First-principles data

LDA+SOC run on hexagonal SnSSe in P63mc finished: calculated band gap = 0.0 eV; vs measured: SnSSe (alloy, P-3m1): band gap 1.59 eV (nanostructure, diffuse reflectance)
r2SCAN+rVV10 run on orthorhombic indium in Cmce finished: calculated band gap = 0.0 eV; vs measured: In (phase not stated): band gap 0 eV (a metal, no gap)
rev-vdW-DF2 run on orthorhombic MnNbS4 in Amm2, under biaxial strain of +2.4% in the (100) plane finished: calculated band gap = 0.0 eV
GW (G₀W₀@PBE) run on zinc oxide finished: calculated band gap = 2.0 eV; vs measured: band gap 3.2 eV (wurtzite)
LAK run on trigonal InGaAlSb3 in P3m1 finished: calculated band gap = 0.2 eV
r2SCAN run on tetragonal KCsClI in P4/mmm finished: calculated band gap = 4.6 eV
PBEsol run on tetragonal Rb2Ge2Cl3Br3 in P-4m2 finished: calculated band gap = 0.3 eV
PBEsol run on tetragonal Cd2HfSnO6 in P4/m, in the unit cell of Pb2HfSnO6 finished: calculated band gap = 0.7 eV
PBE run on orthorhombic TaVO5 in Pmm2 finished: calculated band gap = 0.9 eV
HSE06@PBE run on Al2Sn2O7 in C2/m finished: calculated band gap = 3.5 eV
HSE06 run on WCrO6, isolated sheet, in the unit cell of WMoO6 (remark: doubtful) finished: calculated band gap = 1.8 eV
r2SCAN+rVV10 run on B11 ZrAg, under biaxial strain of -1% in the (100) plane finished: calculated band gap = 0.0 eV
HSE06 run on antiperovskite Mn3PdN, magnetic ordering: ferromagnetic finished: calculated band gap = 0.0 eV
HSE06 run on monoclinic MoPdGe2 in P21 finished: calculated band gap = 0.0 eV
PBEsol run on HfZrNi6 in P-6m2, +2% uniaxial strain along [11-20] finished: calculated band gap = 0.0 eV
PBEsol0 run on monoclinic ordered GeS0.25Se0.75 in Pm, -1% uniaxial deformation along [100] finished: calculated band gap = 2.2 eV; vs measured: GeS0.25Se0.75 (alloy, Pnma): band gap 1.27 eV (nanostructure, diffuse reflectance)
revPBE run on cubic spinel CuRh2O4, under biaxial strain of -0.5% in the (001) plane finished: calculated band gap = 0.0 eV
HSE03 run on corundum-type thallium(III) oxide finished: calculated band gap = 0.0 eV; vs measured: Tl2O3 (Ia-3): band gap 1.4 eV (degenerate n-type)
PBE run on RuFe2Pd in P4/mmm, -0.8% biaxial strain in the (001) plane (remark: doubtful) finished: calculated band gap = 0.0 eV
PBE run on tetragonal Nb2TiN3 in I4/mmm, in the unit cell of Hf2TiN3 finished: calculated band gap = 0.0 eV
GW (G₀W₀@PBE) run on α-cristobalite-like CO2 in P41212 finished: calculated band gap = 9.8 eV
PBE run on tetragonal BaZrAu4Al4 in P4mm, external pressure of 4 GPa finished: calculated band gap = 0.0 eV
HSE06@PBE run on GaAlBN3 in P3m1, at 4.5 GPa finished: calculated band gap = 4.7 eV
PBEsol run on trigonal Zr10Ge7 in P-31m, in the unit cell of Zr10Sn7 finished: calculated band gap = 0.0 eV
PBE run on cubic V6SnSb in Pm-3, under biaxial strain of +1% in the (110) plane finished: calculated band gap = 0.0 eV
HSE06@PBE run on rhombohedral ordered AlP0.5As0.5 in R3m, under biaxial strain of -2.4% in the (0001) plane finished: calculated band gap = 1.8 eV
PBEsol run on rhombohedral barium titanate in R3m, under biaxial strain of +3% in the (0001) plane finished: calculated band gap = 2.5 eV; vs measured: BaTiO3 (P4mm): band gap 3.3 eV (n-type)
PBEsol run on antiperovskite Na3OCl finished: calculated band gap = 2.1 eV
PBE run on NbMo7N8 in P3m1 finished: calculated band gap = 0.0 eV
PBE run on bismuth-IV, under biaxial strain of +1% in the (001) plane finished: calculated band gap = 0.0 eV; vs measured: Bi (phase not stated): band gap 0.8 eV (monolayer, planar honeycomb bonded to SiC(0001), topologically nontrivial gap)
r2SCAN run on orthorhombic ordered Hf0.25Zr0.75O2 in Pmm2, under biaxial strain of +1.5% in the (010) plane finished: calculated band gap = 4.7 eV
GW (G₀W₀@PBE) run on delafossite copper scandium oxide in R-3m finished: calculated band gap = 3.5 eV; vs measured: optical gap 3.88 eV (3-layer polytype, powder, UV-vis absorption spectra)